Task: estimate the PBE result for Cd₂BaCTe [P3m1, #156].
Answer: cell volume per atom 27 Å³ per atom

Q: What does GFN1-xTB (tight binding) give for SiGe [Imm2] (-0.75% biaxial strain in the (100) plane)?
A: The cell volume per atom is 23 Å³ per atom.

Task: estimate the PBEsol result for NbTa₃ZrHfC₆ [Cm, #8].
Answer: cell volume per atom 11 Å³ per atom

Q: What does MEAM (force field) give for Fe₂Mn [P3̄m1, #164]?
A: The cell volume per atom is 12 Å³ per atom.

Task: estimate the r2SCAN result for AlTa [Pm3̄m, #221].
Answer: cell volume per atom 17 Å³ per atom

Q: What does MACE-MPA-0 (machine-learned potential) give for zincblende aluminum arsenide [F4̄3m, #216] ([111] axis strained uniaxially by +0.75%)?
A: The cell volume per atom is 23 Å³ per atom.
Experimentally, unstrained AlAs (F-43m) has a volume of 22.67 Å³/atom (diffraction).

Q: What does SevenNet-l3i5 (machine-learned potential) give for KLaIrO4 [I4mm] (+1.5% biaxial strain in the (110) plane)?
A: The cell volume per atom is 14 Å³ per atom.

Task: estimate the PBE result for Co5Pd3 [P-6m2] (-0.5% uniaxial strain along [0001]).
Answer: cell volume per atom 13 Å³ per atom

Q: What does MACE-MPA-0 (machine-learned potential) give for HfBa₂Si₂O₈ [P4bm, #100]?
A: The cell volume per atom is 16 Å³ per atom.

Task: estimate the PBE result for CuAgCo [P3m1, #156] (-1.5% equibiaxial strain in (0001)).
Answer: cell volume per atom 14 Å³ per atom

Q: What does PET-MAD-S 1.6 (machine-learned potential) give for AlGa₂Sb₃ [P3m1, #156] (+1% equibiaxial strain in (101̄0))?
A: The cell volume per atom is 30 Å³ per atom.

Q: What does PBE+SOC give for hexagonal indium nitride?
A: The cell volume per atom is 16 Å³ per atom.
When it is measured, the volume is 15.39 Å³/atom (diffraction).

Task: estimate the PBEsol result for Al₂GaInO₆ [Cm, #8] (-1.5% equibiaxial strain in (010)).
Answer: cell volume per atom 11 Å³ per atom

Task: estimate the PBE result for Zr₂HfN₃ [P2/m, #10].
Answer: cell volume per atom 12 Å³ per atom

Task: estimate the MACE-MPA-0 (machine-learned potential) result for RuSr₂O₂S₂ [I4/mmm, #139].
Answer: cell volume per atom 18 Å³ per atom

Task: estimate the PET-OMat-S+D3(BJ) (machine-learned potential) result for Al₂GaInP₄ [R3m, #160] ([0001] axis strained uniaxially by +0.75%).
Answer: cell volume per atom 22 Å³ per atom

Task: estimate the PBE result for WVN₂ [Pmm2, #25] ([001] axis strained uniaxially by -0.8%).
Answer: cell volume per atom 9 Å³ per atom

Task: estimate the PBE result for defect chalcopyrite zinc thiogallate.
Answer: cell volume per atom 22 Å³ per atom

Q: What does PBE give for GaAgCa₂ [Amm2, #38]?
A: The cell volume per atom is 27 Å³ per atom.

Task: estimate the PET-OMat-S (machine-learned potential) result for Cd₂Pt₂RuCr [R3m, #160].
Answer: cell volume per atom 20 Å³ per atom

Q: What does PBE give for Si₂N₂O (disilicon dinitride oxide) [Cmc2₁, #36]?
A: The cell volume per atom is 12 Å³ per atom.
In the lab, it shows a volume of 11.81 Å³/atom (diffraction).

Q: What does PBE give for Ti₂La₃N₃O₄ [I4̄m2, #119] ([110] axis strained uniaxially by +1%)?
A: The cell volume per atom is 14 Å³ per atom.

Task: estimate the PBE result for ZnMgO₂ [P3m1, #156] (P3m1 site ordering, fraction of unlike pairs = 17%).
Answer: cell volume per atom 12 Å³ per atom

Q: What does Stillinger-Weber (force field) give for Zn2SSe [P3m1]?
A: The cell volume per atom is 21 Å³ per atom.